Calculated properties

With DFT-PBEsol, we obtain for Ni₃Al₄ (C2/m) an atomic volume of 14.0 Å³/atom.
With rev-vdW-DF2, we obtain for MgSnO₂ (P4/nmm) an atomic volume of 17.4 Å³/atom.
With DFT-PBEsol, we obtain for ordered W₀.₅Mo₀.₅O₃ (P4mm) (6 GPa) an atomic volume of 13.5 Å³/atom.
Calculations on PtCoNiSi₆ (Imm2) with DFT (LDA) yield an atomic volume of 13.5 Å³/atom.
With GFN1-xTB (tight binding), we obtain for α-Sn (Fd-3m) (+3% uniaxial strain along [111]) an atomic volume of 34.8 Å³/atom. In experiments on unstrained Sn (Fd-3m), the volume is 34.19 Å³/atom (diffraction).
With SCAN, we obtain for L12 Ag₃In an atomic volume of 18.1 Å³/atom. In the lab, it shows a volume of 17.79 Å³/atom (diffraction).
Calculations on ordered PbZr₀.₅Ti₀.₅O₃ (Amm2) with DFT-PBEsol yield an atomic volume of 13.5 Å³/atom.
With DFT-PBEsol, we obtain for HfNbTi2O8 (P2) an atomic volume of 12.4 Å³/atom.
With MACE-MPA-0 (machine-learned potential), we obtain for ZnSnO3 (C2/m) (-3% uniaxial strain along [001]) an atomic volume of 12.6 Å³/atom.
With DFT-PBE, we obtain for Mn₃Ge (P6₃/mmc) an atomic volume of 12.1 Å³/atom.
With DFT (LDA), we obtain for Mo3C2Si (P63/mmc) an atomic volume of 11.7 Å³/atom.
With DFT (r2SCAN), we obtain for Ba₂SrHfTi₂O₉ (Cmmm) (-2% (001) biaxial strain) an atomic volume of 12.7 Å³/atom.